{"compound": "Rb₂Pt₇", "space_group": "P3̄m1", "method": "r²SCAN", "cell volume per atom [Å³/atom]": 19.6}
{"compound": "BiAlF₆", "space_group": "R3̄", "method": "r²SCAN", "theoretical Eg (direct) [eV]": 6.11}
{"compound": "cobalt monoxide", "space_group": "P6₃/mmc", "method": "HSE06", "ΔEf [eV atom⁻¹]": -1.36, "experimental value": "CoO (cubic, Fm-3m): formation enthalpy = -239.3 kJ/mol (298 K)"}
{"compound": "Ta₂Si₄C₇", "space_group": "P3̄m1", "method": "PBE", "crystal density [g/cm3]": 6.53, "E_compound − E_competing phases [meV atom⁻¹]": 261, "cohesive energy (E_coh) [eV atom⁻¹]": 6.93, "electronic density of states at the Fermi level N(EF) [per eV per atom]": 0.17}
{"compound": "RuVCl₆", "space_group": "C2", "method": "r2SCAN+U+rVV10", "crystal density [g/cm3]": 3.37}
{"compound": "Mn(OH)3", "space_group": "Cc", "method": "r2SCAN+U+rVV10", "crystal density [g/cm3]": 3.41, "E_compound − E_competing phases [meV atom⁻¹]": 20}
{"compound": "Gd₂YH₄", "space_group": "P3̄m1", "method": "r²SCAN", "FM stabilisation energy against the most favourable competing order [meV per magnetic atom]": -17}
{"compound": "Pb₄S₃Br₂", "space_group": "Cmcm", "method": "HSE06", "theoretical Eg (direct) [eV]": 1.94}
{"compound": "HfOsB2", "space_group": "Pnma", "method": "r²SCAN", "magnetic moment per atom [μ_B/atom]": 0.00}
{"compound": "BaLaCu₄O₈", "space_group": "I4̄", "method": "r²SCAN", "magnetic moment per atom [μ_B/atom]": 0.07}
{"compound": "CsAuSe", "space_group": "Cmcm", "method": "HSE06", "ΔEf [eV atom⁻¹]": -0.86}
{"compound": "CsNiCrF₆", "space_group": "Imma", "method": "r2SCAN+U", "theoretical Eg (direct) [eV]": 3.57}
{"compound": "GdBiO2Br2", "space_group": "P4mm", "method": "r2SCAN+rVV10", "crystal density [g/cm3]": 7.57, "E_compound − E_competing phases [meV atom⁻¹]": 3, "cohesive energy (E_coh) [eV atom⁻¹]": 4.83}
{"compound": "Li₂PbSiS₄", "space_group": "I4̄2m", "method": "HSE06", "theoretical Eg (direct) [eV]": 3.12, "experimental value": "band gap = 2.51 eV (tetragonal)"}
{"compound": "LuFe₃B₂", "space_group": "P6/mmm", "method": "PBE", "ΔEf [eV atom⁻¹]": -0.39}
{"compound": "MoNi₆Rh₂", "space_group": "Immm", "method": "PBE", "crystal density [g/cm3]": 9.96, "E_compound − E_competing phases [meV atom⁻¹]": 39, "cohesive energy (E_coh) [eV atom⁻¹]": 5.20, "electronic density of states at the Fermi level N(EF) [per eV per atom]": 1.45}
{"compound": "LuMn₂O₅(OH)", "space_group": "Cm", "method": "r²SCAN", "magnetic moment per atom [μ_B/atom]": 0.00}
{"compound": "BeVO₂(AsO₄)", "space_group": "P1", "method": "HSE06", "theoretical VBM–CBM gap [eV]": 4.86}
{"compound": "Y7Au2Te2", "space_group": "Imm2", "method": "PBE", "cell volume per atom [Å³/atom]": 28.3}
{"compound": "Rb₂Ni₃Se₄", "space_group": "Fddd", "system": "gap: G0W0, wavelength: 589, thickness: 500", "method": "r2SCAN+rVV10", "theoretical Kane energy EP of the lowest direct interband transition [eV]": 0.00}
{"compound": "SrPbO2", "space_group": "Cc", "method": "r2SCAN+rVV10", "ΔEf [eV atom⁻¹]": -2.14}
{"compound": "Ag(AsF₆)F", "space_group": "P2₁/m", "method": "r²SCAN", "crystal density [g/cm3]": 3.93, "E_compound − E_competing phases [meV atom⁻¹]": -14, "cohesive energy (E_coh) [eV atom⁻¹]": 3.29}
{"compound": "RbSbSe₂", "space_group": "C2/c", "method": "r2SCAN+rVV10", "magnetic moment per atom [μ_B/atom]": 0.00}
{"compound": "SbBr3", "space_group": "Pnma", "method": "r2SCAN+D4", "theoretical VBM–CBM gap [eV]": 3.34}
{"compound": "V₇Ir₉", "space_group": "I4/mmm", "method": "PBE", "ΔEf [eV atom⁻¹]": -0.49}
{"compound": "NdCuGa", "space_group": "Pnma", "method": "PBE", "ΔEf [eV atom⁻¹]": -0.47}
{"compound": "Ca2MgMoO6", "space_group": "P21/c", "method": "DD-r2SCANH with spin-orbit coupling", "theoretical VBM–CBM gap [eV]": 4.78}
{"compound": "GaZr₂AsS₂", "space_group": "P4̄m2", "method": "PBE", "magnetic moment per atom [μ_B/atom]": 0.00}
{"compound": "Fr₄TlIBr₄", "space_group": "Cmcm", "method": "HSE06", "theoretical Eg (direct) [eV]": 3.78}
{"compound": "Cr₃RhN", "space_group": "Pm3̄m", "method": "r²SCAN", "theoretical VBM–CBM gap [eV]": 0.00}
{"compound": "BaCo₂(PO₄)₂", "space_group": "R3̄", "method": "r2SCAN+U", "remark": "the magnetic order is undecided", "magnetic moment per atom [μ_B/atom]": 0.46}
{"compound": "KCu₃S₂", "space_group": "C2/m", "method": "DD-r2SCANH with spin-orbit coupling", "theoretical VBM–CBM gap [eV]": 1.69, "experimental value": "band gap = 1.46 eV (powder, UV-vis absorption)"}